Calculated properties

BeCdZn$_{2}$Te$_{4}$ (beryllium cadmium zinc telluride) [R3m]
functional: LDA
remark: doubtful: it includes the strain energy of another functional's geometry
formation energy: -0.31 eV/atom

Ca6SiGeO2 [Fm-3m]
functional: SevenNet-l3i5 (machine-learned potential)
shear modulus (Hill average): 37.78 GPa
Young's modulus (Hill average): 96.06 GPa
highest zone-centre vibration of the computed cell: 318.6 cm⁻¹
Poisson's ratio (Hill average): 0.271
longitudinal speed of sound in a polycrystal: 6.419 km/s
transverse speed of sound in a polycrystal: 3.596 km/s

ScAu$_{2}$Sn intermetallic [I4/mmm]
functional: r²SCAN+SOC
density of states within about 0.2 eV of the Fermi level: 0.354 states/eV per atom
mean Fermi velocity: 8.888 10⁵ m/s

α-PbO2-type GeO$_{2}$
functional: GGA-PBEsol
static dielectric constant: 14.2
observed: GeO2 (P42/mnm): static permittivity = 14.5 (single crystal, in the basal plane, infrared reflectance)

Nb$_{5}$Ag intermetallic [Cmmm]
functional: SG4
volume: 17.3 Å³/atom

Mg$_{2}$SeTe [P3m1], +2.25% [0001]/[1$\bar{1}$00] shear strain
functional: r²SCAN
mean distance to the nearest neighbour: 2.629 Å
shortest distance from Mg to its first shell of neighbours: 2.573 Å
longest distance from Mg to its first shell of neighbours: 2.803 Å

Mo3S5Te [Cm]
functional: rVV10
remark: without LO-TO splitting
highest zone-center phonon frequency: 421 cm-1

LaY$_{3}$Sc$_{4}$Sb$_{4}$ (lanthanum yttrium scandium antimonide) [I4mm]
functional: SevenNet-l3i5 (machine-learned potential)
bulk modulus: 69 GPa

Au2ZnGeS4 [I-42m]
functional: r²SCANh
volume: 21.1 Å³/atom

ScAgS$_{2}$ (scandium silver sulfide) [P$\bar{4}$2$_{1}$m]
functional: PET-OMAD-S (machine-learned potential)
formation energy: -1.25 eV/atom

Fe3Al2Sn [P-3m1]
functional: WC
density of states within about 0.2 eV of the Fermi level: 1.022 states/eV per atom
spin polarisation near the Fermi level: -54.74 %
largest spin moment on one atom: 0.441 μB

NiSi$_{2}$ (nickel silicide) [Fm$\bar{3}$m]
functional: optB86b-vdW
volume: 13.3 Å³/atom
observed: volume = 13.17 Å³/atom (diffraction)

Ta$_{3}$NbCo$_{4}$Ge$_{4}$ (tantalum niobium cobalt germanide) [P$\bar{4}$3m], -0.5% uniaxial strain parallel to [110]
functional: r²SCAN
lowest optical phonon at the zone centre (negative if imaginary): 120.8 cm⁻¹

H5NCl2 [Imm2]
functional: PET-MAD-S 1.6+D3(BJ) (machine-learned potential)
lowest optical phonon at the zone centre (negative if imaginary): 87.81 cm⁻¹

W$_{2}$Al intermetallic [P6$_{3}$/mmc]
functional: TPSS
volume: 15.4 Å³/atom

AuGeTe4 [C2/m]
functional: BEEF-vdW
formation energy: 0.01 eV/atom